At the r²SCAN+U level, Bi2MgMnO6 (C2/c) shows a lowest optical vibration at Γ of 64 cm⁻¹. At the r²SCAN+U level, tavorite LVPF (remark: the magnetic order is undecided) shows a largest atomic moment of 1.56 μB, a magnetisation of 0.27 T and a lead of parallel spins over the best other order of 0.0 meV per magnetic atom. According to perturbation theory (r²SCAN), tetragonal Cd2OS (I-42d) has an electronic permittivity, as AMSET was given it of 6.1. According to Boltzmann equation in r²SCAN+U, beta′-molybdic oxide (P21/c) has a share of the lattice thermal conductivity that is tunnelling between modes at 300 K by the Boltzmann equation in r2SCAN+U of 16.85 %, a ratio of the best direction's lattice thermal conductivity to the worst's at 300 K by the Boltzmann equation in r2SCAN+U of 2.41, a lattice thermal conductivity in its worst direction at 300 K by the Boltzmann equation in r2SCAN+U of 3.12 W/(m K), a mean width of the phonons, as a share of their frequency, at 300 K by the Boltzmann equation in r2SCAN+U of 2.35 % and a mean lattice thermal conductivity in r2SCAN+U at 300 K of 4.70 W/(m K). At the r2SCAN level, a (0 1 0)-oriented surface of triclinic Fe13Ge2 (P-1) shows a work function of 4.3 eV. According to r2SCAN, tetragonal Zr2Cd3 (I4/mmm) (remark: the magnetic order is undecided) has a largest atomic moment of 0.51 μB, a magnetisation of 0.16 T, a size of the spin polarisation at Fermi level of 20 % and a lead of parallel spins over the best other order of 1 meV per magnetic atom. According to HSE06, AgS2 (Pa-3) has a formation energy of 0.0 eV/atom. According to r2SCAN, triclinic KC2O2N5 (P-1) has a static dielectric constant of 5. According to r²SCAN+rVV10, monoclinic AuAsO4 (C2/c) has a volume of 15 Å³/atom. According to r2SCAN, a (0 1 1)-oriented surface of monoclinic LaGaTe2 (P21/m) has a surface energy of 0.4 J/m2. According to r2SCAN, rhombohedral Y6OsO12 (R-3) (remark: the magnetic order is undecided) has a largest atomic moment of 0.91 μB, a magnetisation of 0.09 T and a lead of parallel spins over the best other order of -1 meV per magnetic atom. At the r²SCAN+rVV10, for the best-conducting or the mean polarisation level, monoclinic Nd4GaTe3 (P2/c) (remark: above a zero of ε1 at 0.63 eV that is too damped to count) shows an energy of the lowest plasmon for the best-conducting or the mean polarisation of 14.27 eV. At the r2SCAN level, rhombohedral NaScO2 (R-3m) shows a volume of 14 Å³/atom. Experiment gives NaScO2 (R-3m) a volume of 11.77 Å³/atom (diffraction). At the r²SCAN+rVV10 level, orthorhombic BiCuS (Pnma) shows a volume of 23 Å³/atom. According to r2SCAN, orthorhombic Pb(C3H2O2N3)Br·H2O (Pna21) has a computed Kane energy of the transition across the least direct gap of 0.05 eV. According to HSE06, rhombohedral BiScTe3 (R3m) (remark: without spin-orbit coupling) has a computed band gap of 1.3 eV.